Calculated properties

Heusler Co2TiSi by vdW-DF2 => cell length a 5.856 angstrom; vs lab value: a = 5.733 Å (L2_1 Heusler, 300 K)
C (Fd-3m) by DFT (PBEsol) => cell length a 3.554 angstrom; vs lab value: a = 3.57 Å (diamond, experimental reference value)
CoP2 (P21/c) by DFT-LDA => cell length a 5.440 angstrom, cell length b 5.447 angstrom, unit-cell edge length c 5.519 angstrom, β 114.51 deg; vs lab value: a = 5.55, b = 5.54, c = 5.61 Å (powder, on the paper's own axes)
2H-WSe2 by PBE+U => cell length a 3.337 angstrom, unit-cell edge length c 15.137 angstrom; vs lab value: a = 3.282, c = 12.937 Å (2H)
rocksalt YN (Fm-3m) by MS2 => cell length a 4.885 angstrom; vs lab value: a = 4.894 Å (diffraction)
L12 FePt3 (Pm-3m) by MS2 => cell length a 3.853 angstrom; vs lab value: a = 3.88 Å (L1_2)
D024 HfPd3 (P63/mmc) by AM05 => cell length a 5.576 angstrom, unit-cell edge length c 9.147 angstrom; vs lab value: a = 5.606, c = 9.211 Å (TiNi3 type)
CdCl2-type CoCl2 by AM05 (remark: it relaxed far from the starting structure) => cell length a 3.427 angstrom, unit-cell edge length c 28.430 angstrom; vs lab value: a = 3.553, c = 17.41 Å (CdCl2 type, 298 K)
calcium ferrite-type SrIn2O4 by DFT (PBEsol) => cell length a 9.807 angstrom, cell length b 3.275 angstrom, unit-cell edge length c 11.501 angstrom; vs lab value: a = 9.809, b = 3.265, c = 11.449 Å (diffraction, on the paper's own axes)
Bi4Si3O12 (I-43d) by PBE0 => cell length a 10.352 angstrom; vs lab value: a = 10.287 Å (diffraction)
La2S3 (Pnma) by vdW-DF-cx => cell length a 7.507 angstrom, cell length b 4.127 angstrom, unit-cell edge length c 15.683 angstrom; vs lab value: a = 7.66, b = 4.22, c = 15.95 Å (diffraction, on the paper's own axes)
orthorhombic Mo2C by DFT (PBEsol) => cell length a 4.703 angstrom, cell length b 6.010 angstrom, unit-cell edge length c 5.181 angstrom; vs lab value: a = 4.731 Å (powder XRD, on the paper's own axes)